Computed values

When Zr3Al3N (space group Fd-3m) is calculated with r2SCAN meta-GGA, the B0 is 144 GPa.
We ran r2SCAN+rVV10 on Sc2Ge5Te9 (space group P31m) and found that its B0 is 27 GPa.
We ran r2SCAN meta-GGA on B3O2F5 (space group P21/c) and found that its B0 is 20 GPa.
We ran r2SCAN meta-GGA on LT-LiCoO2 and found that its B0 is 175 GPa. In experiments on LiCoO2 (R-3m), the bulk modulus is 149 GPa (powder, high-pressure X-ray diffraction).
We ran r2SCAN meta-GGA on NaCl-type FeN and found that its B0 is 223 GPa. Measurements on FeN (P63/mmc) find a bulk modulus of 185 GPa (single crystal, single-crystal synchrotron XRD in a diamond anvil cell).
We ran r2SCAN+rVV10 on CsHgP (space group Cmcm) and found that its B0 is 17 GPa.
We ran r2SCAN meta-GGA on Ba5Bi6O18 (space group P1) and found that its B0 is 89 GPa.
We ran r2SCAN meta-GGA on Dy2O3 (space group Ia-3) and found that its B0 is 156 GPa. In experiments on Dy2O3 (Ia-3), the bulk modulus is 144 GPa (powder, sonic resonance).
When Nd2BeO3 (space group Immm) is calculated with DFT (PBEsol), the B0 is 162 GPa.
We ran r2SCAN meta-GGA on GeO2 (space group Pbca) and found that its B0 is 229 GPa. Measurements on GeO2 (rutile, P42/mnm) find a bulk modulus of 257.6 GPa (ultrasonics).
We ran r2SCAN meta-GGA on Tl8Al6Si6O24ClF (space group P23) and found that its B0 is 84 GPa.
We ran r2SCAN meta-GGA on Li2Cu5Be6 (space group R-3m) and found that its B0 is 108 GPa.